DFT results

- NbW3 (space group Fm-3m, No. 225): DFT (PBEsol) ρ 16.66 g/cm^3, average nearest-neighbor distance ⟨dNN⟩ 2.753 Å, lattice parameter along the a axis 6.357 Å, average distance from Nb to its 8 nearest neighbors 2.753 Å, average distance from W to its 8 nearest neighbors 2.753 Å
- Sc2C (space group P-3m1, No. 164): DFT (PBEsol) ρ 3.215 g/cm^3, average nearest-neighbor distance ⟨dNN⟩ 2.257 Å, lattice parameter along the a axis 3.288 Å, c 5.625 Å, average distance from the Sc site to its 3 nearest neighbors 2.257 Å
- stishovite (SiO2) (space group P42/mnm), +2% uniaxial strain along [100]: DFT (PBEsol) cell volume per atom 8 Å³ per atom [experiment: unstrained SiO2 (P42/mnm): volume 7.79 Å³/atom (diffraction)]
- Ag: PET-OMAD-S (machine-learned potential) VRH shear modulus G 40.63 GPa, VRH Young's modulus 108.8 GPa, single-crystal elastic constant C11 148.2 GPa, single-crystal elastic constant C12 94.60 GPa, single-crystal elastic constant C44 53.71 GPa, Poisson's ratio νH in the Hill approximation 0.339 [experiment: shear modulus 29 GPa (polycrystal, cast block, average over directions, torsion), Young's modulus 79 GPa (polycrystal, 291 K, worked, static or longitudinal vibrations), C11 119 GPa (single crystal), C12 93.4 GPa (single crystal, 293 K), C44 46.12 GPa (300 K, adiabatic), Poisson's ratio 0.367 (isotropic)]
- AlRh (space group R-3m, No. 166): PET-OMAD-S (machine-learned potential) bulk modulus B0 190 GPa
- B1 ZrC: DFT (PBEsol) cell volume per atom 13 Å³ per atom [experiment: volume 12.98 Å³/atom (298 K, diffraction)]
- rhombohedral BaTiO3 (space group R3m), at 5 GPa: DFT (PBEsol) volume change -3.426 %
- K3IO (space group Pm-3m, No. 221): PBEsol+SOC calculated minimum vertical band gap 1.061 eV
- CoRuAl2 (space group P4/mmm, No. 123), SL with (m, n) = (1, 1): DFT (PBE) (remark: doubtful) electronic DOS in a window of about ±0.4 eV centered on the Fermi energy 0.593 states/eV per atom
- Sn2GeSi (space group P-4m2, No. 115): DFT (PBEsol) lowest optical phonon frequency at Γ (imaginary shown as negative) 55.52 cm-1
- ZnSe, ε_[001] = -1.6%, uniaxial: DFT (PBEsol) ρ 5.393 g/cm^3, average nearest-neighbor distance ⟨dNN⟩ 2.435 Å, minimum first-shell coordination distance d_min of Zn 2.435 Å, longest center-to-vertex distance in the Zn coordination polyhedron 2.435 Å, average lateral strain 0.609 % [experiment: unstrained ZnSe (F-43m): density 5.26 g/cm³ (300 K)]
- CdZnS2 (space group P-4m2, No. 115), -1.2% biaxial strain parallel to (001): DFT (PBEsol) lattice parameter along the a axis 3.881 Å, c 5.741 Å, ρ 4.646 g/cm^3, average nearest-neighbor distance ⟨dNN⟩ 2.373 Å, minimum first-shell coordination distance d_min of Cd 2.504 Å, longest center-to-vertex distance in the Cd coordination polyhedron 2.504 Å
- marcasite-type RuAs2 (space group Pnnm, No. 58), at a pressure of 2 GPa: GW (G₀W₀@PBEsol) calculated band gap 0.8 eV [experiment: RuAs2 (Pnnm) at ambient pressure: band gap 0.8 eV (powder, 300 K, optical reflectance)]
- Hf2CuAl (space group P4/mmm, No. 123): DFT (PBEsol) cell volume per atom 17 Å³ per atom
- matlockite-type BaFCl, at a pressure of 1.5 GPa: PET-OMAD-S (machine-learned potential) (remark: without LO-TO splitting) highest phonon wavenumber at q = 0 (without LO–TO splitting) 286 cm-1
- cubic ScN, at a pressure of 6 GPa: DFT-LDA electronic DOS in a window of about ±0.2 eV centered on the Fermi energy 0.036 states/eV per atom
- rock-salt SrSe (space group Fm-3m): DFT (PBEsol) bulk modulus B0 45 GPa [experiment: bulk modulus 43 GPa (NaCl type, mean cation polyhedral modulus, equals crystal's by symmetry)]
- RbIn (space group Fd-3m): DFT (PBEsol) Poisson's ratio νH in the Hill approximation 0.283, longitudinal sound speed in the polycrystalline material 2.344 km/s, shear sound speed (polycrystalline) 1.291 km/s, Debye temperature (elastic) 132.5 K
- PtAl4 (space group I4/mmm, No. 139): DFT (PBE) calculated band gap 0.0 eV
- GaAl2N3 (space group I4/mmm, No. 139), ε_[100] = +1%, uniaxial: revTPSS cell volume per atom 9 Å³ per atom
- HfZr2NbN4 (space group P-6m2, No. 187): DFT (PBEsol) bulk modulus B0 284 GPa
- W2IrCu (space group Pmm2, No. 25): RPBE (remark: doubtful: it includes the strain energy of another functional's geometry) formation energy from the elements 0.0 eV/atom
- HfAl3 (space group Fmmm): r2SCAN meta-GGA electronic DOS in a window of about ±0.4 eV centered on the Fermi energy 0.305 states/eV per atom
- CaZn5 (space group P6/mmm, No. 191), lattice parameters set to CaCu5 values: DFT (PBEsol) electron-phonon resistivity at 300 K 8 micro-ohm cm